First-principles data

beta-Sn in I41/amd, (110) surface, 8.2 Å film / DFT (PBEsol) / work function φ 4.43 eV; vs observed: Sn (I41/amd): work function = 4.42 eV
hexagonal InTe in P$\bar{6}$m2, freestanding sheet, N = 2 layers / DFT (PBEsol) / calculated energy band gap 0.90 eV; vs observed: InTe (P63/mmc): band gap = 1.8 eV (film, 2 layers, scanning tunnelling spectroscopy)
Li6TeO6 in R-3, (10-11) surface, 15.0 Å film / DFT (PBE) / ionization potential 4.93 eV
Si7C in P-43m, N substituting for Si (next to 1 C), 1 in 28 / RPBE (remark: doubtful) / near-Fermi-level density of states (DOS, window half-width ≈ 0.4 eV) 0.127 states/eV per atom